With RPBE, we obtain for ε-titanium hydride ([001]–[110] shear strain: +3.38%) a softest optical mode frequency at q = 0 (negative if unstable) of 1036 1/cm.
With LDA, we obtain for zinc-blende BeSe (space group F-43m) (-0.75% uniaxial strain along [111]) a computed band gap of 2.3 eV. When unstrained BeSe (adamantine, F-43m) is measured, the band gap is 4.3 eV (300 K).
Calculations on Al2CuRh (space group P4/mmm) with PET-OMat-S (machine-learned potential) yield a softest optical mode frequency at q = 0 (negative if unstable) of 126.2 1/cm.
With PBEsol, we obtain for ordered Sc0.5In0.5N (space group R3m) ([11-20] axis strained uniaxially by +1.5%) an avg. transverse strain εT of -0.531 %.
With PBEsol, we obtain for cadmium diarsenide (space group I4_122) (at p = 1 GPa) (remark: doubtful: the gap is so narrow that the bands may be inverted) a hole effective mass (harmonic mean over directions) of 0.164 m₀. When CdAs2 (I4122) at ambient pressure is measured, the hole mass is 0.346 m_e (in the basal plane, cyclotron resonance).
With r²SCAN, we obtain for W3Nb (space group P4/mmm) a direction-averaged resistivity scaling figure of merit (ρ0λ) of 9.788 10⁻¹⁶ Ω m², a basal-plane resistivity scaling figure of merit (ρ0λ) of 9.919 10⁻¹⁶ Ω m², a ρ0λ along c of 9.535 10⁻¹⁶ Ω m², a VRH Poisson's ratio of 0.305, a vL (polycrystal) of 5.238 km s⁻¹ and a polycrystalline transverse sound velocity of 2.773 km s⁻¹.
With PBEsol, we obtain for Cu3Ni (space group P-6m2) (remark: doubtful) an EPC constant λ of 0.128.
With r²SCAN, we obtain for LiAg (space group I4_1/amd) (lattice parameters set to AgAl values) a N(E) within ~0.2 eV of EF of 0.317 states/eV per atom and an average electron speed at the Fermi level of 9.097 10⁵ m/s.